Computed values

phenacite-type germanium nitride, (112̄0) in-plane biaxial strain of +3%
functional: r2SCAN meta-GGA
me*: 0.23 m_e

WOs₃P₆Sb₂ (space group Cm, No. 8)
functional: HSE06 hybrid DFT
remark: doubtful: it includes the strain energy of another functional's geometry
E_f: -0.04 eV atom⁻¹

Rb₂PdSSe (space group Cm, No. 8)
functional: r2SCAN meta-GGA
remark: doubtful
me*: 0.73 m_e

BaNiO2 (space group P3121)
functional: SevenNet-0 (machine-learned potential)
cell volume per atom: 17.3 Å³/atom
expt.: BaNiO2 (Cmcm): volume = 15.58 Å³/atom (diffraction)

MnFe₃Ni₈ (space group Fmmm, No. 69), +3% [001]/[010] shear strain
functional: r2SCAN meta-GGA
net spin moment: 1.53 μ_B/atom

Cu₄InGaAl₂S₈ (space group Amm2, No. 38), uniaxial strain ∥ [100]: +2%
functional: DFT (PBEsol)
cell volume per atom: 19.0 Å³/atom

laitakarite (Bi₄Se₃) (space group R3̄m, No. 166), uniaxial strain ∥ [112̄0]: -1.2%
functional: r2SCAN+D3(BJ)
cell volume per atom: 30.6 Å³/atom
expt.: unstrained Bi4Se3 (R-3m): volume = 30.08 Å³/atom (diffraction)

arsenopyrite-type FeAsSe
functional: HSE06 hybrid DFT
calculated smallest valence-to-conduction band gap at the same k-point: 1.430 eV
hole effective mass (harmonic mean over directions): 0.820 m_e
expt.: band gap = 0.6 eV (Arrhenius slope of resistivity)

MnCoZn₂ (space group I4/mmm, No. 139), under 3 GPa
functional: r2SCAN meta-GGA
DOS within ~0.2 eV of EF: 0.272 states/eV per atom
mean magnitude of the group velocity on the Fermi surface: 7.111 10⁵ m/s
spin polarization around the Fermi energy: -9.70 %
maximum local spin moment: 3.646 μ_B
orbital magnetic moment of the most magnetic element: 0.007 μ_B

Ru2NiAl (space group Fm-3m)
functional: PET-OMat-S (machine-learned potential)
E_f: -0.16 eV atom⁻¹

C5H7Br2N5 (space group Pnma), on the lattice of C5H7Cl2N5
functional: sX-LDA
calculated smallest valence-to-conduction band gap at the same k-point: 3.304 eV

phenanthrene (C₁₄H₁₀)
functional: HSEsol
calculated band gap Eg: 3.55 eV

Ti6Ga2O (space group Fm-3m)
functional: SG4
cell volume per atom: 14.4 Å³/atom

carbon dioxide (CO₂) (space group Pbcn, No. 60), under 3 GPa
functional: r2SCAN+rVV10
me*: 0.78 m_e

Al₂InGa₅As₇Sb (space group Pm, No. 6), uniaxial strain ∥ [001]: -0.5%
functional: HSE06 hybrid DFT
calculated smallest valence-to-conduction band gap at the same k-point: 0.458 eV

Ni₅In₃ (space group Cmmm, No. 65), (010) in-plane biaxial strain of -0.8%
functional: HSE06 hybrid DFT
E_strained − E_unstrained: 1.177 meV per atom
mean in-plane stress σ∥ (positive = tensile): -1.323 GPa

SnCd₃SeTe₃ (space group R3m, No. 160)
functional: LAK
remark: doubtful: it includes the strain energy of another functional's geometry
E_f: -0.48 eV atom⁻¹

CoPt₂Cu₃ (space group Pmmm, No. 47), (001) in-plane biaxial strain of +0.5%
functional: DFT (PBEsol)
longest Cu–X distance (X = first-shell neighbor): 2.697 Å
(001) out-of-plane strain: -0.424 %

SbS₃ (space group P1̄, No. 2)
functional: rVV10
E_f: -0.17 eV atom⁻¹

Rb₂In₂As₂O (space group C2/m, No. 12)
functional: r2SCAN meta-GGA
cell volume per atom: 27.8 Å³/atom

VNb₇ (space group P4/mmm, No. 123)
functional: HSE06 hybrid DFT
cell volume per atom: 17.3 Å³/atom

YPd2Al (space group P63/mmc)
functional: PET-MAD-S 1.6 (machine-learned potential)
elastic stiffness constant C44: 40.27 GPa
Poisson's ratio from the Hill-averaged bulk and shear moduli: 0.330
longitudinal wave velocity of the polycrystalline aggregate: 4.643 km s⁻¹
vt (polycrystal): 2.342 km s⁻¹
Debye characteristic temperature from elastic data: 294.3 K

Sn5SSe4 (space group C2/m), at 3 GPa
functional: TM
cell volume per atom: 24.6 Å³/atom

Ba₂SrSb₂ (space group P3̄m1, No. 164)
functional: DFT-LDA
shear modulus (VRH average): 13.07 GPa
E_Hill: 34.52 GPa
elastic stiffness constant C11: 51.47 GPa
elastic stiffness constant C12: 29.50 GPa
elastic stiffness constant C13: 18.94 GPa
elastic stiffness constant C33: 51.76 GPa

MgMoN₂ (space group P6₃mc, No. 186)
functional: HSE06 hybrid DFT
calculated band gap Eg: 0.97 eV

V₅W₂Cr (space group I4/mmm, No. 139), under 3 GPa
functional: r2SCAN meta-GGA
cell volume per atom: 13.5 Å³/atom

LuFeSi (space group Pnma, No. 62)
functional: mBEEF
DOS within ~0.4 eV of EF: 0.948 states/eV per atom

AuBiCo₆In₄ (space group P3m1, No. 156)
functional: DFT (PBEsol)
E_f: 0.22 eV atom⁻¹

Cu₂SbSn (space group Cmmm, No. 65)
functional: DFT (PBEsol)
E_f: 0.23 eV atom⁻¹

HfPtCuIn (space group P4₂22, No. 93)
functional: r2SCAN meta-GGA
calculated band gap Eg: 0.00 eV

In₂Ga₂N₃As (space group P3m1, No. 156), uniaxial strain ∥ [0001]: -0.8%
functional: DFT (PBEsol)
DOS within ~0.2 eV of EF: 0.094 states/eV per atom
E_strained − E_unstrained: 0.550 meV per atom
axial stress under uniaxial loading (tensile positive): -1.323 GPa

HfTaSnSe₆ (space group P3m1, No. 156)
functional: r2SCAN+D3(BJ)
cell volume per atom: 24.4 Å³/atom